DFT results

Crystal & Symmetry & Case & Method & Remark & Result & experimental value \\
\hline
TlAlO2 & Fd-3m & - & PBEsol & - & volume 16.0 A^3/atom & TlAlO2 (R-3m): volume = 14.90 Å³/atom (diffraction) \\
Al$_{8}$SrBa & Cmmm, no. 65 & +0.8% axial strain in the [100] direction & PBE & - & cell parameter a 6.438 angstrom; b-axis lattice constant 11.27 angstrom; lattice parameter c 6.376 angstrom; mass per unit volume 3.164 g cm⁻³; average nearest-neighbor distance 2.837 angstrom; minimum first-shell distance around Sr 3.454 angstrom & - \\
InAl2Sb3 & I-4m2 & - & PBEsol & - & cell parameter a 4.446 angstrom; lattice parameter c 18.81 angstrom; mass per unit volume 4.769 g cm⁻³; average nearest-neighbor distance 2.700 angstrom & - \\
Au$_{2}$Lu & I4/mmm, no. 139 & - & LDA & - & DOS within ~0.2 eV of E$_{F}$ 0.328 states/eV per atom & - \\
BaPd2PAs & P4mm & - & rVV10 & - & formation enthalpy -0.74 eV per atom & - \\
Mo$_{2}$NbSi$_{6}$ & C2/m, no. 12 & - & PET-MAD-S 1.6 (machine-learned potential) & without LO-TO splitting & highest optical phonon frequency at Γ 404 cm⁻¹ & - \\
BiGa$_{3}$Tl$_{3}$Li & P4mm, no. 99 & [110], [001] shear strain component = +1.2% & PBE+D3 & doubtful & DOS within ~0.2 eV of E$_{F}$ 0.262 states/eV per atom & - \\
Mo$_{2}$NbCN$_{2}$ & P3m1, no. 156 & [0001], [11$\bar{2}$0] shear strain component = +4.5% & PBE & - & average nearest-neighbor distance 2.148 angstrom; minimum first-shell distance around Mo 2.128 angstrom; longest Mo bond length in the first coordination shell 2.266 angstrom & - \\